{"formula": "YTaO4", "sg": "#119", "case": "at the lattice parameters of ScTaO4", "xc": "DFT-PBEsol", "remark": "without LO-TO splitting", "top zone-centre optical mode [cm⁻¹]": 775, "expt.": "unstrained YTaO4 (C2/c): highest zone-centre phonon = 825 cm⁻¹ (powder, Raman at room temperature)"}
{"formula": "Ga7As6Sb", "sg": "#119", "xc": "GFN1-xTB (tight binding)", "remark": "without LO-TO splitting", "top zone-centre optical mode [cm⁻¹]": 244}
{"formula": "TaCu", "sg": "P4/mmm", "xc": "PET-OMat-S (machine-learned potential)", "remark": "without LO-TO splitting", "top zone-centre optical mode [cm⁻¹]": 203}
{"formula": "In2PAs", "sg": "R3m", "xc": "DFT-PBEsol", "remark": "without LO-TO splitting", "top zone-centre optical mode [cm⁻¹]": 304}
{"formula": "Zn4HfSiO8", "sg": "#82", "xc": "SevenNet-0 (machine-learned potential)", "remark": "without LO-TO splitting", "top zone-centre optical mode [cm⁻¹]": 813}
{"formula": "NbP", "sg": "#187", "xc": "DFT-PBEsol", "remark": "without LO-TO splitting", "top zone-centre optical mode [cm⁻¹]": 370, "expt.": "NbP (non-centrosymmetric body-centred tetragonal (NbAs type), I41md): highest zone-centre phonon = 389.2 cm⁻¹ (single crystal, 300 K, polarized micro-Raman)"}
{"formula": "nickelskutterudite (NiAs3)", "sg": "#204", "xc": "SevenNet-l3i5 (machine-learned potential)", "remark": "without LO-TO splitting", "top zone-centre optical mode [cm⁻¹]": 246}
{"formula": "fluorite-type CoSi2", "sg": "Fm-3m", "case": "at 10 GPa", "xc": "GFN1-xTB (tight binding)", "remark": "without LO-TO splitting", "top zone-centre optical mode [cm⁻¹]": 384}